Computed values

Q: What does OFR2 give for a neutral vacant Ni site (Va_Ni) (6-fold site) in tetragonal Ni5PdSe8 [I-4m2] (calculated in a cell of 28 atoms)?
A: The electronic DOS in a window of about ±0.4 eV centered on the Fermi energy is 0.635 states/eV per atom.

Q: What does HISS give for Ti substituting for Nb in TaNb2W4Mo [Pmmm] (1 in 8)?
A: The electronic DOS in a window of about ±0.4 eV centered on the Fermi energy is 0.515 states/eV per atom.

Task: estimate the r²SCAN result for Li replacing Mg (Li_Mg) (12-fold site) in hexagonal Mg2Rh [P-62m] (1 out of 18).
Answer: electronic DOS in a window of about ±0.4 eV centered on the Fermi energy 0.333 states/eV per atom

Task: estimate the r²SCAN result for Pb replacing Ga (Pb_Ga) (5-fold site) in tetragonal Ga6Pu [P4/nbm] (1 out of 24) (remark: not the ground state).
Answer: electronic DOS in a window of about ±0.4 eV centered on the Fermi energy 0.546 states/eV per atom, spin polarization ratio near the Fermi energy 53.90 %, net spin magnetic moment per cell 22.01 μB and largest atomic spin magnetic moment 5.094 μB

Q: What does PBEsol give for O replacing S (O_S) (site 1 of 2) in trigonal ordered ZrS0.5Se1.25Te0.25 [P3m1] (1 out of 6) (remark: doubtful)?
A: The electronic DOS in a window of about ±0.4 eV centered on the Fermi energy is 0.195 states/eV per atom.

Q: What does LDA give for tetragonal Al2CuRu2 [P4/m]?
A: The electronic DOS in a window of about ±0.4 eV centered on the Fermi energy is 0.659 states/eV per atom.

Q: What does HSEsol give for cubic Fe3Ge [Pm-3m]?
A: The electronic DOS in a window of about ±0.4 eV centered on the Fermi energy is 0.318 states/eV per atom, the spin polarization ratio near the Fermi energy is -18.18 % and the largest atomic spin magnetic moment is 2.938 μB.
In the lab, it shows an ordered moment of 2.2 μB (for Fe, by magnetisation measurements).

Q: What does HSE12 give for In replacing Tl (In_Tl) in monoclinic thallium monotelluride [C2/c] (1 out of 16) (remark: doubtful)?
A: The electronic DOS in a window of about ±0.4 eV centered on the Fermi energy is 0.176 states/eV per atom.

Task: estimate the r²SCAN result for a neutral Si-on-Fe antisite (Si_Fe) in orthorhombic Co5Fe2Si [Pbam] (calculated in a cell of 32 atoms).
Answer: electronic DOS in a window of about ±0.4 eV centered on the Fermi energy 0.589 states/eV per atom, spin polarization ratio near the Fermi energy -39.26 %, net spin magnetic moment per cell 48.26 μB and largest atomic spin magnetic moment 3.035 μB

Q: What does HSE06 give for tetragonal In5RhYb [P4/mmm] (remark: doubtful)?
A: The electronic DOS in a window of about ±0.4 eV centered on the Fermi energy is 0.327 states/eV per atom.

Task: estimate the r2SCAN+SOC result for Bi replacing Sn (Bi_Sn) (site 2 of 4) in triclinic GeSi7Sn4 [P1] (1 out of 12).
Answer: electronic DOS in a window of about ±0.4 eV centered on the Fermi energy 0.146 states/eV per atom

Task: estimate the HSE06 result for a neutral Cu-on-Ni antisite in NiCu2In [P4/mmm] (32-atom cell).
Answer: electronic DOS in a window of about ±0.4 eV centered on the Fermi energy 0.330 states/eV per atom

Task: estimate the r2SCAN+SOC result for Hf replacing La (Hf_La) (next to 12 Ge) in hexagonal Ge3IrLa2 [P6/mmm] (1 out of 8).
Answer: electronic DOS in a window of about ±0.4 eV centered on the Fermi energy 0.389 states/eV per atom

Task: estimate the PBEsol result for Ta replacing Zr (Ta_Zr) in rhombohedral CrV3Zr2 [R-3m] (1 out of 8).
Answer: electronic DOS in a window of about ±0.4 eV centered on the Fermi energy 1.376 states/eV per atom

Q: What does HISS give for trigonal ordered CrW0.5Mo0.5N2 [P3m1]?
A: The electronic DOS in a window of about ±0.4 eV centered on the Fermi energy is 0.262 states/eV per atom.

Q: What does HSE06 give for a neutral vacant Hf site (Va_Hf) (site 2 of 2) in rhombohedral C5Hf4V [R-3m] (calculated in a cell of 30 atoms)?
A: The electronic DOS in a window of about ±0.4 eV centered on the Fermi energy is 0.185 states/eV per atom.